crystal & symmetry & functional & result & measured \\
\hline
GaCo₄AgSe₈ & No. 216 & HSE06 & lattice contribution to the thermal conductivity at 300 K, maximum over all directions (Boltzmann transport, HSE06) 8.71 W/(m·K) & - \\
CsInTe2 & I4/mcm & r2SCAN & bulk modulus K 16 GPa & - \\
MgCu₂SiTe₄ & No. 121 & HSE06 & theoretical minimum direct band gap 1.64 eV; theoretical band-gap energy (incl. SOC) 1.34 eV & - \\
In₂CuPS₂ & No. 119 & r²SCAN+rVV10 & κL along a at 300 K (BTE, r2SCAN) 9.91 W/(m·K); κ_lat,b (300 K, BTE, r2SCAN) 9.91 W/(m·K); r2SCAN BTE lattice thermal conductivity along c at 300 K 6.46 W/(m·K); Λ at κ_cum/κL = 0.5 (r2SCAN phonon BTE, 300 K) 156.1 nm; isotropic average of the lattice thermal conductivity tensor at 300 K without isotopic disorder (phonon Boltzmann equation, r2SCAN meta-GGA) 8.79 W/(m·K); four-phonon (4ph) share of scattering among the phonons responsible for heat transport at 300 K from the Peierls–Boltzmann equation in r2SCAN 21.2 % & - \\
CoTlTe₂ & No. 164 & r²SCAN+rVV10 & formation enthalpy -0.18 eV per atom & - \\
Co2TiSi & Fm-3m & r²SCAN+DMFT at 600 K with a fixed double counting & resistivity change with the assumed scattering rate scaled by 0.1 47 % & - \\
β-Ta & No. 136 & r2SCAN & atomic volume 18.4 Å³/atom & Ta (P-421m): volume 18.41 Å³/atom (diffraction) \\
InBiTeO₆ & No. 149 & G0W0 from r²SCAN (with r²SCAN's spin-orbit coupling added) & theoretical lowest direct energy gap at the G0W0 level including spin–orbit interaction 3.30 eV; theoretical direct QP gap minus fundamental QP gap (G_0W_0, SOC included) 0.02 eV & - \\
ZrSn7O16 & Immm & HSE06 & magnetization M 0.00 Bohr magnetons per atom & - \\
BiTeSe4 & P2/m & rev-vdW-DF2 & formation enthalpy -0.12 eV per atom & - \\
EuLi₂SiTe₄ & No. 121 & r2SCAN & formation enthalpy -0.98 eV per atom & - \\
Y5V2O12 & P-1 & r²SCAN+U & calculated density 5.07 g/cm³; E_compound − E_competing phases 10 meV atom⁻¹ & - \\
Ni2FeO4 & Fd-3m & r2SCAN & shear modulus 60 GPa; elastic modulus (E) 163 GPa & - \\
SnCaO₃ & No. 62 & HSE06 & κph(300 K) along a from HSE06 Boltzmann transport calculations 6.33 W/(m·K); HSE06-BTE κl ∥ b at 300 K 6.98 W/(m·K); κL,c (300 K, BTE, HSE06) 6.78 W/(m·K); phonon MFP at 50% of cumulative κL at 300 K from the HSE06 Boltzmann transport equation 39.3 nm; HSE06-BTE average κ_lat at 300 K with no isotope scattering 6.76 W/(m·K); fraction of the scattering of heat-carrying phonons arising from four-phonon (4ph) processes in an HSE06 Boltzmann transport calculation at 300 K 12.9 % & thermal conductivity 0.03 W/(cm K) (337.4 K, specimen density 5.08 g/cm3, 0.57% water absorption, second run), thermal conductivity 0.0327 W/(cm K) (ceramic, 318.7 K, sample density 5.08 g/cm3, water absorption 0.57%, longitudinal heat flow) \\
ZnCu₂GeSe₂S₂ & No. 31 & r²SCANh, of the electrons alone, at long wavelengths & double refraction 0.055; refractive index (RI) 2.730 & - \\
MoHfC₂ & No. 194 & r2SCAN & shear modulus 210 GPa; elastic modulus (E) 512 GPa & - \\
Rh₃Fe₁₃ & No. 123 & r²SCAN+DMFT at 600 K with a fixed double counting & resistivity change with the assumed scattering rate scaled by 0.1 9 %; thermoelectric power factor S²σ of the paramagnetic phase at 600 K from DMFT 0.0 μW/(cm K²); electronic thermal conductivity κe in the paramagnetic state at 600 K from DMFT 19.3 W/(m·K) & - \\
Li2MgHfS4 & I-4m2 & perturbation theory (r²SCAN) & ε∞ used in AMSET 6.5 & - \\
Bi₂AuNi & No. 164 & r2SCAN & shear modulus 26 GPa; elastic modulus (E) 71 GPa & - \\
InNaSe₂ & No. 122 & derived from perturbation theory for the dielectric response (r²SCAN) & largest principal refractive index 2.22; average transverse effective charge of indium 2.75 e & - \\
V₂Pt₄O₉ & No. 15 & r²SCAN+U & atomic volume 12.3 Å³/atom & - \\
Bi₂K₅Sb₂ & No. 12 & r²SCAN+rVV10 & current spin polarisation (positive for majority spin) 0.00 %; root mean square Fermi velocity 3.21 10⁵ m/s; minimum directional plasma frequency 0.48 eV; ρ0λ 113.7 10⁻¹⁶ Ω m²; product of bulk resistivity and mean free path along the most favourable axis 46.7 10⁻¹⁶ Ω m²; resistivity–mean free path product along the least favorable axis 601.5 10⁻¹⁶ Ω m² & - \\
SnHf₄C₃ & No. 194 & r2SCAN & calculated density 12.10 g/cm³; E_compound − E_competing phases 1 meV atom⁻¹; crystal binding energy relative to isolated atoms 7.47 eV per atom; DOS(EF) 0.28 per eV per atom & - \\
Ti₂ZnMgO₆ & No. 146 & HSE06 & κph(300 K) along a from HSE06 Boltzmann transport calculations 6.17 W/(m·K); HSE06-BTE κl ∥ b at 300 K 6.17 W/(m·K); κL,c (300 K, BTE, HSE06) 5.29 W/(m·K); phonon MFP at 50% of cumulative κL at 300 K from the HSE06 Boltzmann transport equation 40.2 nm; HSE06-BTE average κ_lat at 300 K with no isotope scattering 5.92 W/(m·K); fraction of the scattering of heat-carrying phonons arising from four-phonon (4ph) processes in an HSE06 Boltzmann transport calculation at 300 K 11.3 % & - \\